Simulation summary

compound  symmetry  case  method  remark  result  expt.
Zr2CuAsP  P3m1, #156  at 2.5 gigapascals  r2SCAN+SOC  -  volume 17 Å³/atom  -
Ag2PdO2  Immm, #71  -2% (010) biaxial strain  PBEsol  -  energy relative to the unstrained cell 5.471 meV/atom; mean in-plane stress, positive in tension -3.259 GPa  -
Cd2Sn2Sb3P  C2, #5  -  HISS  -  calculated band gap 0.6 eV  -
Ti3Fe2Co  Cm, #8  with the lattice vectors of Mn3Fe2Co  PBEsol  -  net magnetic moment 0.2 μB/atom  -
Fe9Mo3Co2  Amm2, #38  at 15 gigapascals  PBEsol  -  volume 11 Å³/atom  -
Lu2TaNbN4O2  Pm, #6  -  PBEsol  -  mean electron effective mass 1.34 m_e  -
orthorhombic beryllium silicon nitride  -  [010] axis strained uniaxially by -0.8%  r2SCAN  -  volume 8 Å³/atom  unstrained BeSiN2 (Pna21): volume 8.36 Å³/atom (diffraction)
TiW2NiSi4  Pm  +2.4% uniaxial strain along [010], other dimensions held  PET-OMat-S (machine-learned potential)  doubtful: it relaxed to a cell whose proportions differ from the given one's by over 8%  energy relative to the unstrained cell 6.117 meV/atom; uniaxial stress, positive in tension 5.669 GPa  -
Sr3PbO4  Pm-3m, #221  with the lattice vectors of Sr3CaO4  HSE06  -  calculated smallest direct gap 2.044 eV  -
Pd5Ag  C2/m, #12  +1% (001) biaxial strain  LDA  -  density of states within about 0.2 eV of the Fermi level 1.665 states/eV per atom; energy relative to the unstrained cell 3.077 meV/atom; mean in-plane stress, positive in tension 3.205 GPa  -
Hg4P6N12O  I-43m, #217  -  PET-OMat-S (machine-learned potential)  -  lowest optical phonon at the zone centre (negative if imaginary) 60.70 cm⁻¹  -
MgAg2SiTeSe3  Cc, #9  -  PET-OMAD-S (machine-learned potential)  -  formation energy -0.3 eV/atom  -
ZnPtF6  R-3, #148  -  B3LYP  -  calculated smallest direct gap 4.538 eV  -
ordered SnS0.5Te0.5  Amm2, #38  -  LDA  doubtful: the gap is so narrow that the bands may be crossed or inverted  calculated smallest direct gap 0.439 eV  -
Cs2AuAs  Cmcm  -  SevenNet-0 (machine-learned potential)  -  shear modulus (Hill average) 3.91 GPa; Young's modulus (Hill average) 10.59 GPa; Poisson's ratio (Hill average) 0.356; longitudinal speed of sound in a polycrystal 1.749 km/s; transverse speed of sound in a polycrystal 0.828 km/s; elastic Debye temperature 81.66 K  -
H8NC3Cl  P2_1/c, #14  [010] axis strained uniaxially by +1.2%  PBEsol  without LO-TO splitting  highest zone-center phonon frequency 3002 cm-1  -
Ga6As3Sb2Bi  C2/m  -  PBEsol  -  volume 21 Å³/atom  -
Nb5MnIr4  P4/mmm, #123  -  BEEF-vdW  -  density of states within about 0.2 eV of the Fermi level 0.790 states/eV per atom  -
Ge3Sn4  P-3m1, #164  -  SCAN  doubtful: the average over energy may be far from the value at the Fermi level itself, and can even change the other way  density of states within about 0.2 eV of the Fermi level 0.488 states/eV per atom  -
RbCuFeTe2  I-4m2, #119  -  r2SCAN  not the ground state; doubtful: the run may have ended in a false, metastable or unconverged electronic or spin state  density 5.514 g/cm³; mean distance to the nearest neighbour 2.873 Å; lattice constant a 4.237 Å; lattice constant c 15.43 Å; mean distance from the Fe site to its 8 nearest neighbours 2.825 Å  -
L10 CoPt  P4/mmm, #123  -  PBEsol  -  density of states within about 0.2 eV of the Fermi level 1.102 states/eV per atom; mean Fermi velocity 3.875 10⁵ m/s; spin polarisation near the Fermi level -61.67 %; largest spin moment on one atom 1.828 μB  ordered moment 1.7 μB (for Co, on a powder)
CoNiV2Sb4  P312, #149  -  GAM  doubtful: it includes the strain energy of another functional's geometry  energy relative to the P-3m1 order -1.640 meV/atom  -
BaFeTeO6  P312, #149  -  PET-OMat-S+D3(BJ) (machine-learned potential)  -  lowest optical phonon at the zone centre (negative if imaginary) 87.90 cm⁻¹  -
C2H4N4  P2_1/c, #14  at 1 gigapascals  rVV10  -  mean electron effective mass 1.06 m_e  -